{"formula": "AlGa4PSb4", "sg": "No. 160", "xc": "HSE", "average volume per atom [Å^3/atom]": 27.3}
{"formula": "CoRhO4", "sg": "P2/m", "xc": "HSE06+D3(BJ)", "average volume per atom [Å^3/atom]": 10.6}
{"formula": "Pt2ZrHfS6Se2", "sg": "No. 8", "xc": "HSE06+D3(BJ)", "average volume per atom [Å^3/atom]": 20.1}
{"formula": "ordered In0.75Al0.25N", "sg": "No. 215", "case": "biaxially strained by +2% in the (001) plane", "xc": "r²SCAN", "average volume per atom [Å^3/atom]": 14.3}
{"formula": "TiNbSi", "sg": "No. 69", "xc": "PET-OMat-S (machine-learned potential)", "average volume per atom [Å^3/atom]": 16.1}
{"formula": "L12 Rh3Ta", "sg": "No. 221", "experiment": "volume 14.38 Å³/atom (diffraction)", "xc": "r2SCAN+SOC", "average volume per atom [Å^3/atom]": 14.5}
{"formula": "GeVTe3", "sg": "No. 148", "xc": "r2SCAN+rVV10", "average volume per atom [Å^3/atom]": 28.4}
{"formula": "LaAu2GeSi", "sg": "I4mm", "xc": "r²SCAN", "average volume per atom [Å^3/atom]": 20.3}
{"formula": "BiAuAs", "sg": "No. 156", "xc": "GGA-PBEsol", "average volume per atom [Å^3/atom]": 23.1}
{"formula": "SrMgSSe", "sg": "R3m", "xc": "HSE", "average volume per atom [Å^3/atom]": 23.7}
{"formula": "ScLa2Si2", "sg": "No. 71", "xc": "HSE", "average volume per atom [Å^3/atom]": 25.6}
{"formula": "In2BSb3", "sg": "No. 119", "xc": "PET-OMAD-S (machine-learned potential)", "average volume per atom [Å^3/atom]": 28.2}
{"formula": "Zn2Cd2SeTe3", "sg": "No. 160", "xc": "PBEsol0+SOC", "average volume per atom [Å^3/atom]": 29.4}
{"formula": "ZrPt6Si4", "sg": "P-6m2", "xc": "PET-OMat-S (machine-learned potential)", "average volume per atom [Å^3/atom]": 15.6}
{"formula": "AuInTe2", "sg": "P1", "xc": "r²SCAN", "average volume per atom [Å^3/atom]": 32.6}
{"formula": "Zn2MgS3", "sg": "No. 156", "xc": "LDA", "average volume per atom [Å^3/atom]": 19.6}
{"formula": "CuRb2Sc3O6", "sg": "No. 12", "xc": "GGA-PBEsol", "remark": "doubtful: it relaxed to a cell whose proportions differ from the given one's by over 8%", "average volume per atom [Å^3/atom]": 14.0}
{"formula": "NbTa2B6", "sg": "No. 191", "xc": "r²SCAN", "average volume per atom [Å^3/atom]": 9.2}
{"formula": "NaYO2", "sg": "P63/mmc", "experiment": "NaYO2 (C2/c): volume 13.62 Å³/atom (diffraction)", "xc": "HSE", "average volume per atom [Å^3/atom]": 14.0}
{"formula": "Ca4PoTe3", "sg": "No. 221", "xc": "r²SCAN", "average volume per atom [Å^3/atom]": 33.1}
{"formula": "Pb2MgS3", "sg": "No. 71", "xc": "SCAN+rVV10", "average volume per atom [Å^3/atom]": 23.3}
{"formula": "NiCu2Co", "sg": "No. 12", "xc": "GGA-PBEsol", "average volume per atom [Å^3/atom]": 10.8}
{"formula": "TaIrCo4", "sg": "F-43m", "xc": "TM", "average volume per atom [Å^3/atom]": 12.1}
{"formula": "ScCsO2", "sg": "No. 194", "xc": "r²SCAN", "average volume per atom [Å^3/atom]": 16.3}
{"formula": "CaF2", "sg": "Fm-3m", "case": "-1% uniaxial strain along [110]", "experiment": "unstrained CaF2 (Fm-3m): volume 13.50 Å³/atom (100 K, diffraction)", "xc": "SevenNet-l3i5 (machine-learned potential)", "average volume per atom [Å^3/atom]": 13.9}
{"formula": "L12 Ni3Mn", "case": "+2% uniaxial deformation along [001]", "experiment": "unstrained Ni3Mn (Pm-3m): volume 11.60 Å³/atom (diffraction)", "xc": "LDA", "average volume per atom [Å^3/atom]": 10.4}
{"formula": "In2TaTi3C2", "sg": "No. 156", "xc": "OFR2", "average volume per atom [Å^3/atom]": 14.9}
{"formula": "Ag2POF5", "sg": "No. 44", "xc": "r²SCAN", "average volume per atom [Å^3/atom]": 15.9}
{"formula": "Li2SiS3", "sg": "Cmc21", "case": "at 8 GPa", "xc": "PET-OMAD-S+D3(BJ) (machine-learned potential)", "average volume per atom [Å^3/atom]": 16.0}
{"formula": "ZnRb2Se2", "sg": "No. 72", "xc": "r2SCAN+D3(BJ)", "average volume per atom [Å^3/atom]": 31.5}
{"formula": "Ir3Hf2Sc", "sg": "No. 123", "xc": "LDA", "average volume per atom [Å^3/atom]": 16.3}
{"formula": "Ca3WO6", "sg": "P21/c", "experiment": "volume 12.91 Å³/atom (diffraction)", "xc": "HSEsol+SOC", "average volume per atom [Å^3/atom]": 12.5}